Calculated properties

With r²SCAN+D4, we obtain for a substitutional Hg impurity at the Ga site in GaIn2As2Sb [P3m1] (1 of 4 replaced) (remark: doubtful: it includes the strain energy of another functional's geometry) a substitutional energy of 0.9 eV.
Calculations on vulcanite CuTe [Pmmn] with r²SCAN+D3(BJ) yield a formation energy of 0.0 eV/atom. Experimentally, it has a formation enthalpy of -23.6 kJ/mol, or -0.1223 eV/atom (powder, 298 K, emf).
With PBE+D2, we obtain for the (10-11) surface of Cu4Al [R-3m] (9.2 Å film) a WF of 4.2 eV.
With r2SCAN, we obtain for a substitutional Ge impurity at the Si site (site 1 of 4) in Pt3TiSi4 [Pm] (1 of 16 replaced) a N(E) within ~0.4 eV of EF of 0.443 states/eV per atom.
Calculations on Nb2Hf3C2N3 [Imm2] with PBEsol yield a formation energy of -1.4 eV/atom.
With SCAN, we obtain for the (100) facet of Bi2O2S [I4/mmm] (slab thickness = 3.8 Å) (remark: doubtful: it includes the strain energy of another functional's geometry) a surface energy γ of 0.4 J/m^2.
Calculations on AlPO4 [I-4] with PBEsol yield an average volume per atom of 16 Å³/atom. Experimentally, AlPO4 (P3121) has a volume of 12.86 Å³/atom (diffraction).
With r²SCAN+rVV10, we obtain for In [P63/mmc] an average volume per atom of 26 Å³/atom. In experiments on In (I4/mmm), the volume is 25.49 Å³/atom (diffraction).
Calculations on a neutral S-on-Se antisite in TaWS2Se2 [P-6m2] (24-atom cell) with PBE+D3(BJ) yield a N(E) within ~0.4 eV of EF of 0.354 states/eV per atom.
With optB86b-vdW, we obtain for a 2D slab of TaZr3Se8 [P2/m] (1L) a WF of 5.2 eV.
With PW91, we obtain for L10 AuAg a compression modulus of 110 GPa.
With r2SCAN, we obtain for the (10-11) surface of PdNi [R-3m] (4.6 Å film) a net magnetic moment μ of 0.6 μB per atom.
With PBE, we obtain for rock salt AlN a calculated band-gap energy of 4.4 eV. Experiment gives AlN (wurtzite, P63mc) a band gap of 6.2 eV (298 K).
With PBEsol, we obtain for a 2D slab of Al8Te4Se3S a calculated band-gap energy of 1.3 eV.
With PBE, we obtain for PbSn5S4Se2 [Amm2] an average volume per atom of 27 Å³/atom.
Calculations on the (0001) facet of LuOF [R-3m] (slab thickness = 12.4 Å) with PBEsol yield a surface energy γ of 1.2 J/m^2.
Calculations on a substitutional Hf impurity at the W site in Mo3W2N5 [P-6m2] (Hf doping level: 25%) with WC yield a N(E) within ~0.4 eV of EF of 0.482 states/eV per atom.
Calculations on the (110) facet of chalcopyrite GaCuSe2 [I-42d] (slab thickness = 3.9 Å) with PBEsol yield a nearest-neighbor distance averaged over all atoms of 2.339 angstrom, a film thickness measured between the outermost atomic centers of 2.803 angstrom and a smallest interatomic separation of 2.317 angstrom.
Calculations on the (001) facet of rutile RuO2 (slab thickness = 6.2 Å) with PBE yield a WF of 4.5 eV. In the lab, RuO2 (P42/mnm) shows a work function of 5 eV (approximate, electrode).
With MACE-MPA-0 (machine-learned potential), we obtain for Al2CuCo [P4/mmm] an elastic stiffness coefficient c44 of 101.4 GPa.
Calculations on neutral Hf on the Zr site (site 1 of 2) in Zr3HfO8 [I-42m] (24-atom simulation cell) with HSE06@PBE yield a calculated largest energy gap near the Fermi level of 6.227 eV and a calculated electronic gap between occupied and empty levels of 6.227 eV.
Calculations on the (11-20) facet of Pb5S3Se2 [R-3m] (slab thickness = 6.3 Å) with PET-OMAD-S (machine-learned potential) yield a surface energy γ of 0.6 J/m^2.
Calculations on beta-GaS [P63/mmc] (at a (0001) biaxial strain of +1%) with PBE+D3(BJ) yield an a of 3.642 angstrom and a cell length c of 15.40 angstrom. Experiment gives unstrained GaS (hexagonal, P63/mmc) a = 3.587, c = 15.492 Å.
With PBEsol, we obtain for AlTa [R-3m] (remark: doubtful: it includes the strain energy of another functional's geometry) a formation energy of -0.1 eV/atom. In experiments on AlTa (phase not stated), the formation enthalpy is -19.2 kcal/mol (298 K).
Calculations on a neutral Si-site vacancy in tetragonal WSi2 [I4/mmm] (27-atom host supercell, Si-rich regime) with PBE yield a formation energy of 2.5 eV.
With PET-OMat-S (machine-learned potential), we obtain for Co3FeB2 [Fmm2] a formation energy of -0.3 eV/atom.
With GFN1-xTB (tight binding), we obtain for a neutral lattice vacancy in fcc Ir (27-atom simulation cell, with respect to the elemental phases) a formation energy of -0.5 eV. In the lab, Ir (Fm-3m) shows a vacancy formation energy of 1.97 eV.
Calculations on SiSn [P63mc] with r²SCANh yield a calculated band-gap energy of 0.9 eV.
Calculations on the (010) facet of TiGeSi [Fdd2] (slab thickness = 4.3 Å) with vdW-DF-cx yield a N(E) within ~0.2 eV of EF of 0.745 states/eV per atom.
Calculations on the (100) facet of Co2MnWP2 [Pmn21] (slab thickness = 5.3 Å) with PBEsol yield a N(E) within ~0.2 eV of EF of 0.994 states/eV per atom, a spin polarisation in the vicinity of the Fermi level of 5.91 % and a highest spin magnetic moment among all atomic sites of 2.916 Bohr magnetons.
With HSE06@PBE, we obtain for the (110) facet of zinc blende CdTe (slab thickness = 9.4 Å) an EA of 3.7 eV. Experiment gives CdTe (F-43m) an electron affinity of 4.5 eV (300 K).
With PBEsol, we obtain for the (11-20) facet of GaIn4P5 [R3m] (slab thickness = 6.1 Å) an EA of 4.7 eV.